[HSEsol] tungsten disulfide (WS2) (P-6m2, hexagonal), under 4.5 GPa pressure: calculated electronic band gap = 1.61 eV [lab value: WS2 (P-6m2): optical gap 2.0 eV (film, 1 layer, photoluminescence)]
[MVS] LuNb2Al4 (I4/mmm, tetragonal): calculated electronic band gap = 0.00 eV
[hybrid DFT (HSE06)] SmRuGe (P4/nmm, tetragonal), at the lattice parameters of SmFeGe: calculated electronic band gap = 0.00 eV
[GW (G₀W₀@PBEsol)] SnPtS4 (P3m1, trigonal), (0001) plane strained biaxially by -2%: calculated electronic band gap = 1.38 eV
[hybrid DFT (HSE06)] Pd6Ga (R-3): calculated electronic band gap = 0.00 eV
[DFT (r2SCAN)] Pb7SSe4Te2 (R-3m): calculated electronic band gap = 0.78 eV
[r2SCAN+D3(BJ)] C26H16O2 (P2/c, monoclinic): calculated electronic band gap = 2.71 eV
[hybrid DFT (HSE06)] HgPbF6 (R-3, rhombohedral) (remark: doubtful: it relaxed to a cell whose proportions differ from the given one's by over 8%): calculated electronic band gap = 2.96 eV
[DFT (LDA)] C8O4Se2 (Pca2_1, orthorhombic): calculated electronic band gap = 1.40 eV
[DFT (r2SCAN)] gallium bismuthide (GaBi) (I4/m, tetragonal), under 2 GPa pressure: calculated electronic band gap = 0.00 eV
[r2SCAN-L] Ir3RuO8 (Immm, orthorhombic), +1% [100] uniaxial strain: calculated electronic band gap = 0.00 eV
[DFT (r2SCAN)] V4CrIr5 (P4/mmm, tetragonal): calculated electronic band gap = 0.00 eV
[SCAN+rVV10] RbCuMnTe2 (I-4m2), +2.4% uniaxial strain along [001]: calculated electronic band gap = 0.61 eV
[hybrid DFT (HSE06)] Pb5Zn2Se2Te5 (R3m, rhombohedral), at the lattice parameters of Pb5Cd2Se2Te5: calculated electronic band gap = 0.55 eV
[TM] Mg4Hg2STe5 (P3m1, trigonal), under 2 GPa pressure: calculated electronic band gap = 0.00 eV
[DFT (LDA)] NiGe (P213): calculated electronic band gap = 0.00 eV
[DFT (PBEsol)] ordered PbGe0.4Sn0.6 (Imm2, orthorhombic), (010) plane strained biaxially by +2%: calculated electronic band gap = 0.00 eV
[r2SCAN+D3(BJ)-ATM] C24H20Si (P-42_1c, tetragonal), (110) plane strained biaxially by +1%: calculated electronic band gap = 4.26 eV
[HLE17] BeMnSe2 (I-42d, tetragonal): calculated electronic band gap = 2.81 eV
[rVV10] NiIn5 (I4/mcm): calculated electronic band gap = 0.00 eV
[DFT (PBEsol)] B7N5P2 (R3m, rhombohedral): calculated electronic band gap = 0.00 eV
[hybrid DFT (HSE06)] LiSn2Cl5 (P1, triclinic): calculated electronic band gap = 3.27 eV
[DFT (r2SCAN)] Ag6Ge2O7 (P2_1, monoclinic), +1% [001] uniaxial strain: calculated electronic band gap = 0.24 eV
[hybrid DFT (HSE06)] Lu2NiZnO6 (C2/m, monoclinic), at the lattice parameters of La2NiZnO6: calculated electronic band gap = 2.40 eV
[DFT (PBEsol)] ordered Sn3.5Ge2.5Pb (Cm, monoclinic): calculated electronic band gap = 0.00 eV
[B1WC] brownmillerite Sr2In2O5: calculated electronic band gap = 2.18 eV
[hybrid DFT (HSE06)] LuTaSe4 (P2/c), at 1 GPa: calculated electronic band gap = 1.14 eV
[B1WC] MgAl2Se4 (P-42m), P-42m order: calculated electronic band gap = 3.01 eV
[hybrid DFT (HSE06)] Cd4ZnSeTe4 (Cm): calculated electronic band gap = 1.60 eV
[GW (G₀W₀@HSE06)] rubidium azide (RbN3) (R-3m, rhombohedral): calculated electronic band gap = 7.06 eV
[hybrid DFT (HSE06)] Ta4MoRuC2N4 (Cm, monoclinic), (001) plane strained biaxially by +1%: calculated electronic band gap = 0.00 eV
[rev-vdW-DF2] CuN2 (R-3m, rhombohedral): calculated electronic band gap = 0.00 eV